Simulation summary

According to DFT (r2SCAN), the (001) Ta2TiC3 surface (Immm, no. 71) (d_slab = 9.3 Å) has a computed electronic band gap of 0.00 eV.
At the DFT-PBE level, the (11-20) InAlNSb surface (P3m1, no. 156) (d_slab = 3.9 Å) shows a computed electronic band gap of 1.42 eV.
At the HSEsol level, ordered Mg0.5Zn0.5O (R3m, no. 160) shows a computed electronic band gap of 3.17 eV. Measurements on Mg0.5Zn0.5O (alloy, P63mc) find a band gap of 4.5 eV (film).
At the HSE06@PBE level, an isolated sheet of β-InSe (P6_3/mmc, no. 194) (2L) shows a computed electronic band gap of 1.62 eV. When bulk InSe (P63/mmc) is measured, the band gap is 1.34 eV (single crystal, 17 K, optical absorption edge).
At the GLLB-SC level, the (110) cubic AlAs surface (d_slab = 12.0 Å) shows a computed electronic band gap of 2.09 eV. As measured, bulk AlAs (F-43m) has a band gap of 2.16 eV (298 K).
At the hybrid DFT (HSE06) level, a sheet of Sb3InGa2Se6Te3 shows a computed electronic band gap of 0.68 eV.
According to WC, the (110) surface of ZrSiO4 (I41/amd) (9.4 Å film) has a computed electronic band gap of 4.19 eV. Experimentally, bulk ZrSiO4 (body-centred tetragonal, I41/amd) has a band gap of 6.5 eV (approximate).
At the DFT (LDA) level, the (100) surface of stishovite (SiO2) (d_slab = 18.9 Å) shows a computed electronic band gap of 4.50 eV. Measurements on bulk SiO2 (P42/mnm) find an optical gap of 8.75 eV (single crystal, 290 K, optical absorption threshold).
According to PBE+D3, 1T-SnSSe has a computed electronic band gap of 0.86 eV. When SnSSe (alloy, P-3m1) is measured, the band gap is 1.59 eV (nanostructure, diffuse reflectance).
According to PBE0@PBE, Ga2AlInO6 (R3, no. 146) has a computed electronic band gap of 4.72 eV.
According to HSEsol, a sheet of BN has a computed electronic band gap of 5.76 eV.
At the PW91 level, the (110) surface of Sn2S3Se (Imm2) (5.2 Å film) shows a computed electronic band gap of 1.05 eV.